Calculated properties

| formula | symmetry | system | functional | result | experimental value |
|---|---|---|---|---|---|
| rhombohedral AlSi₂P | R3m | carriers: electrons | a thermal average over PBEsol's bands (fitted to HSE06's) | electrons' conductivity mass on HSE06's bands 0.348 mₑ | - |
| monoclinic ZrW₂N₄ | Cc | temperature: 300 | r²SCAN | lattice thermal conductivity in its best direction at 300 K by the Boltzmann equation in r2SCAN 34.63 W/(m K); mean lattice thermal conductivity with one isotope of each element at 300 K by the Boltzmann equation in r2SCAN 27.68 W/(m K); share of the heat-carrying phonons' scattering that is by four-phonon collisions at 300 K by the Boltzmann equation in r2SCAN 3.6 %; free path beyond which half of the heat is carried at 300 K by the Boltzmann equation in r2SCAN 82.7 nm; lattice thermal conductivity along a at 300 K by the Boltzmann equation in r2SCAN 16.87 W/(m K); lattice thermal conductivity along b at 300 K by the Boltzmann equation in r2SCAN 27.89 W/(m K) | - |
| rhombohedral Hf₄AsN₄Br₂ | R3̄m | gap: HSE06, wavelength: 248, period: 100, width: 27, height: 75 | Meep, on r2SCAN+D4 | wire-grid extinction ratio at 248 nm 19.8 dB; wire-grid transmittance at 248 nm 70 % | - |
| GaI | Fm-3m | - | r2SCAN+D4 | net magnetic moment 0.00 μB per atom | - |
| cubic NbPtGa | F4̄3m | - | r2SCAN with the gap of HSE06, with independent particles | film's extinction coefficient k at 365 nm 3.82; film's refractive index n at 365 nm 2.06 | - |
| CaBe2N2 | I4/mcm | - | r²SCAN | volume 10.5 Å³ per atom | volume = 10.64 Å³/atom (diffraction) |
| orthorhombic AlSi₃C₃N | Pmm2 | (010) facet | r²SCAN | surface energy 2.92 J/m² | - |
| cubic Cs₄CdGa₁₂Sb₆P₄ | I4̄3m | - | r²SCAN | shear modulus 41 GPa; Young's modulus 98 GPa | - |
| monoclinic Ac₂Ge₂O₇ | P2₁/c | - | r²SCAN | density 6.57 g/cm³; energy above competing phases 9 meV/atom; cohesive energy 5.96 eV/atom | - |
| orthorhombic Re₈RuOs | Amm2 | - | r²SCAN | density 20.38 g/cm³; energy above competing phases 11 meV/atom; states at Fermi level 0.77 per eV per atom | - |
| cubic MgTe | F4̄3m | temperature: 300 | Boltzmann equation in PET-MAD, on a structure that the potential relaxed and DFT didn't | mean lattice thermal conductivity at 300 K by the Boltzmann equation in a learned potential 17.16 W/(m K); lattice thermal conductivity in its best direction at 300 K by the Boltzmann equation in a learned potential 17.16 W/(m K); lattice thermal conductivity in its worst direction at 300 K by the Boltzmann equation in a learned potential 17.16 W/(m K); ratio of the best direction's lattice thermal conductivity to the worst's at 300 K by the Boltzmann equation in a learned potential 1.00; mean lattice thermal conductivity with one isotope of each element at 300 K by the Boltzmann equation in a learned potential 18.00 W/(m K); mean width of the phonons, as a share of their frequency, at 300 K by the Boltzmann equation in a learned potential 0.87 % | - |
| monoclinic LaMg₃Sb₅Se₆S₆ | Cm | - | r²SCAN | shear modulus 13 GPa; Young's modulus 32 GPa | - |
| hexagonal BaPdO₃ | P6₃cm | - | HSE | net magnetic moment 0.00 μB per atom | - |
| AgCuZnSiTe4 | Pc | - | r²SCAN | net magnetic moment 0.00 μB per atom | - |
| BaSe2 | C2/c | - | HSE | calculated band gap 1.59 eV | - |
| tetragonal MgGa₂GeN₄ | I4̄2m | temperature: 300 | Boltzmann equation in the hybrid HSE06 | mean lattice thermal conductivity at 300 K by the Boltzmann equation in HSE06 92.92 W/(m K); lattice thermal conductivity in its worst direction at 300 K by the Boltzmann equation in HSE06 92.41 W/(m K); ratio of the best direction's lattice thermal conductivity to the worst's at 300 K by the Boltzmann equation in HSE06 1.02; mean width of the phonons, as a share of their frequency, at 300 K by the Boltzmann equation in HSE06 0.41 %; share of the lattice thermal conductivity that is tunnelling between modes at 300 K by the Boltzmann equation in HSE06 0.15 % | - |